Simulation summary

## Sn₂MgO₃ (tin magnesium oxide) (Pmn2₁)
HSE06 results
onset of strong absorption (10 per μm): 2.515 eV
reflectance at 589 nm: 19.64 %
refractive index at 589 nm: 2.592
extinction coefficient at 589 nm: 0.019
refractive index at 193 nm: 1.563
extinction coefficient at 193 nm: 0.842

## Ba₂Lu₂CuAgS₆ (Amm2)
r²SCAN results
onset of strong absorption (10 per μm): 3.434 eV
reflectance at 589 nm: 22.02 %
refractive index at 589 nm: 2.768
extinction coefficient at 589 nm: 0.038
refractive index at 193 nm: 2.253
extinction coefficient at 193 nm: 1.514

## RaAlSiH (P3m1)
PBEsol results
onset of strong absorption (10 per μm): 1.270 eV
reflectance at 589 nm: 50.19 %
refractive index at 589 nm: 4.947
extinction coefficient at 589 nm: 2.089
refractive index at 193 nm: 1.138
extinction coefficient at 193 nm: 1.943

## Mg₄SeO₃ (Pm3̄m)
ωB97X results
onset of strong absorption (10 per μm): 9.853 eV
reflectance at 589 nm: 6.198 %
refractive index at 589 nm: 1.663
extinction coefficient at 589 nm: 0.000
refractive index at 193 nm: 1.774
extinction coefficient at 193 nm: 0.000

## strontium indate (SrIn₂O₄) (P2₁/m)
GW (G0W0 from HSE06) results
onset of strong absorption (10 per μm): 5.011 eV
reflectance at 589 nm: 9.015 %
refractive index at 589 nm: 1.858
extinction coefficient at 589 nm: 0.000
refractive index at 193 nm: 2.118
extinction coefficient at 193 nm: 0.392

## Cu₂AlInS₄ (copper aluminum indium sulfide) (C2)
B3PW91 results
onset of strong absorption (10 per μm): 3.447 eV
reflectance at 589 nm: 19.45 %
refractive index at 589 nm: 2.578
extinction coefficient at 589 nm: 0.000
refractive index at 193 nm: 2.681
extinction coefficient at 193 nm: 1.016

## BaSiS₃ (C2/m)
PBEsol results
onset of strong absorption (10 per μm): 3.417 eV
reflectance at 589 nm: 20.15 %
refractive index at 589 nm: 2.629
extinction coefficient at 589 nm: 0.000
refractive index at 193 nm: 2.508
extinction coefficient at 193 nm: 1.793

## SrCaZnS₃ (strontium calcium zinc sulfide) (Cmcm)
B3PW91 results
onset of strong absorption (10 per μm): 5.053 eV
reflectance at 589 nm: 14.10 %
refractive index at 589 nm: 2.203
extinction coefficient at 589 nm: 0.000
refractive index at 193 nm: 2.973
extinction coefficient at 193 nm: 1.489

## Ba₃SiS₄O (R3m)
HSE06 results
onset of strong absorption (10 per μm): 4.410 eV
reflectance at 589 nm: 12.43 %
refractive index at 589 nm: 2.089
extinction coefficient at 589 nm: 0.000
refractive index at 193 nm: 2.592
extinction coefficient at 193 nm: 0.905

## Be4SO3 (Imma)
MVS results
onset of strong absorption (10 per μm): 7.243 eV
reflectance at 589 nm: 9.504 %
refractive index at 589 nm: 1.891
extinction coefficient at 589 nm: 0.000
refractive index at 193 nm: 2.257
extinction coefficient at 193 nm: 0.036

## Ge₈Se₂TeS₅ (Cm)
HSE06 results
remark: doubtful
onset of strong absorption (10 per μm): 0.992 eV
reflectance at 589 nm: 61.35 %
refractive index at 589 nm: 5.857
extinction coefficient at 589 nm: 3.687
refractive index at 193 nm: 1.323
extinction coefficient at 193 nm: 2.125

## rock-salt lead selenide (Fm3̄m)
PBEsol results
onset of strong absorption (10 per μm): 1.183 eV
reflectance at 589 nm: 58.19 %
refractive index at 589 nm: 5.834
extinction coefficient at 589 nm: 3.018
refractive index at 193 nm: 1.072
extinction coefficient at 193 nm: 1.338
experiment: refractive index = 4.69 (extrapolated to infinite wavelength)

## BiMoN₃ (bismuth molybdenum nitride) (C2/c)
HSE06 results
onset of strong absorption (10 per μm): 2.166 eV
reflectance at 589 nm: 33.46 %
refractive index at 589 nm: 3.701
extinction coefficient at 589 nm: 0.387
refractive index at 193 nm: 2.112
extinction coefficient at 193 nm: 1.848

## RbCsAu₄AsP (F222)
revPBE0 results
onset of strong absorption (10 per μm): 2.546 eV
reflectance at 589 nm: 27.90 %
refractive index at 589 nm: 3.239
refractive index at 193 nm: 1.413
extinction coefficient at 193 nm: 1.265

## IrRhP₄ (iridium rhodium phosphide) (Pc)
GW (G0W0 from r2SCAN) results
onset of strong absorption (10 per μm): 2.019 eV
reflectance at 589 nm: 43.43 %
refractive index at 589 nm: 4.783
extinction coefficient at 589 nm: 0.616
refractive index at 193 nm: 2.120
extinction coefficient at 193 nm: 2.572

## MgBe₃Ge₄P₈ (C2)
PBEsol results
onset of strong absorption (10 per μm): 2.278 eV
reflectance at 589 nm: 36.62 %
refractive index at 589 nm: 4.037
extinction coefficient at 589 nm: 0.324
refractive index at 193 nm: 1.439
extinction coefficient at 193 nm: 2.746

## Na₂Li₂HfO₄ (sodium lithium hafnium oxide) (P1̄)
HSE06 results
onset of strong absorption (10 per μm): 5.679 eV
reflectance at 589 nm: 7.061 %
refractive index at 589 nm: 1.724
extinction coefficient at 589 nm: 0.000
refractive index at 193 nm: 2.071
extinction coefficient at 193 nm: 0.295

## MgTe (Fm-3m)
HSE06 results
onset of strong absorption (10 per μm): 3.184 eV
reflectance at 589 nm: 25.12 %
refractive index at 589 nm: 3.010
extinction coefficient at 589 nm: 0.000
refractive index at 193 nm: 2.045
extinction coefficient at 193 nm: 2.760

## InGa₂Al₅N₈ (indium gallium aluminum nitride) (C222)
r²SCAN results
onset of strong absorption (10 per μm): 4.346 eV
reflectance at 589 nm: 14.90 %
refractive index at 589 nm: 2.257
extinction coefficient at 589 nm: 0.000
refractive index at 193 nm: 2.913
extinction coefficient at 193 nm: 0.848

## Ge₃NO₄F₃ (R3)
rev-vdW-DF2 results
onset of strong absorption (10 per μm): 4.247 eV
reflectance at 589 nm: 11.98 %
refractive index at 589 nm: 2.059
extinction coefficient at 589 nm: 0.020
refractive index at 193 nm: 1.792
extinction coefficient at 193 nm: 0.954

## Ca₉TeSe₂C₉ (P6̄2m)
rSCAN results
onset of strong absorption (10 per μm): 2.252 eV
reflectance at 589 nm: 26.16 %
refractive index at 589 nm: 3.092
extinction coefficient at 589 nm: 0.064
refractive index at 193 nm: 2.078
extinction coefficient at 193 nm: 1.617

## Cd2Al8As7PS2 (Pm)
r2SCAN0 results
onset of strong absorption (10 per μm): 4.388 eV
reflectance at 589 nm: 20.74 %
refractive index at 589 nm: 2.673
extinction coefficient at 589 nm: 0.000
refractive index at 193 nm: 2.765
extinction coefficient at 193 nm: 2.978

## In3Ga3PAs5 (R3)
r²SCAN results
onset of strong absorption (10 per μm): 2.033 eV
reflectance at 589 nm: 34.81 %
refractive index at 589 nm: 3.796
extinction coefficient at 589 nm: 0.540
refractive index at 193 nm: 1.210
extinction coefficient at 193 nm: 2.517

## Sn₂PbGe₂STe₄ (P1)
SOGGA results
onset of strong absorption (10 per μm): 0.978 eV
reflectance at 589 nm: 63.24 %
refractive index at 589 nm: 4.174
extinction coefficient at 589 nm: 4.319
refractive index at 193 nm: 1.135
extinction coefficient at 193 nm: 1.839

## Ga₂GeO₅ (Pnnm)
r²SCAN results
onset of strong absorption (10 per μm): 4.958 eV
reflectance at 589 nm: 8.551 %
refractive index at 589 nm: 1.827
extinction coefficient at 589 nm: 0.000
refractive index at 193 nm: 2.043
extinction coefficient at 193 nm: 0.418

## lithium thiogallate (LiGaS₂) (I4̄2d)
r²SCAN results
onset of strong absorption (10 per μm): 4.235 eV
reflectance at 589 nm: 15.87 %
refractive index at 589 nm: 2.325
extinction coefficient at 589 nm: 0.000
refractive index at 193 nm: 2.604
extinction coefficient at 193 nm: 1.588

## Si₂AsNO (P2₁)
B3LYP results
onset of strong absorption (10 per μm): 4.317 eV
reflectance at 589 nm: 16.44 %
refractive index at 589 nm: 2.364
extinction coefficient at 589 nm: 0.000
refractive index at 193 nm: 2.530
extinction coefficient at 193 nm: 1.451

## ZnP2 (Pna21)
r²SCAN results
onset of strong absorption (10 per μm): 2.602 eV
reflectance at 589 nm: 31.67 %
refractive index at 589 nm: 3.573
extinction coefficient at 589 nm: 0.047
refractive index at 193 nm: 1.969
extinction coefficient at 193 nm: 2.676
experiment: ZnP2 (P41212): refractive index = 3.115 (single crystal, at 632.8 nm, along c, 293 K)

## Ag2ZnZrSe4 (Fmm2)
MN15 results
onset of strong absorption (10 per μm): 4.324 eV
reflectance at 589 nm: 19.55 %
refractive index at 589 nm: 2.585
extinction coefficient at 589 nm: 0.000
refractive index at 193 nm: 2.125
extinction coefficient at 193 nm: 2.041

## BaYAuTe₃ (barium yttrium gold telluride) (Cmcm)
PBEsol results
onset of strong absorption (10 per μm): 1.992 eV
reflectance at 589 nm: 39.20 %
refractive index at 589 nm: 4.279
extinction coefficient at 589 nm: 0.532
refractive index at 193 nm: 1.531
extinction coefficient at 193 nm: 1.983

## hexagonal molybdenum disilicide
LDA results
onset of strong absorption (10 per μm): 1.175 eV
reflectance at 589 nm: 54.22 %
refractive index at 589 nm: 4.948
extinction coefficient at 589 nm: 2.802
refractive index at 193 nm: 2.137
extinction coefficient at 193 nm: 3.718
experiment: MoSi2 (C11b, I4/mmm): refractive index = 4.744 (single crystal, at 619.9 nm, in the basal plane, ellipsometry)

## HgS (Pmn21)
HSE06 results
onset of strong absorption (10 per μm): 2.345 eV
reflectance at 589 nm: 29.13 %
refractive index at 589 nm: 3.331
extinction coefficient at 589 nm: 0.206
refractive index at 193 nm: 1.730
extinction coefficient at 193 nm: 1.635
experiment: HgS (red, hexagonal, P3121): refractive index = 3.2 (at 589 nm, higher of two listed values)